First-principles data

Within r²SCAN, 3R-MoTe2 is found to have a smallest direct gap of the r2SCAN band structure underlying the model of 1.14 eV. As measured, MoTe2 (P63/mmc) has a smallest direct gap of 1.03 eV (room-temperature photoluminescence).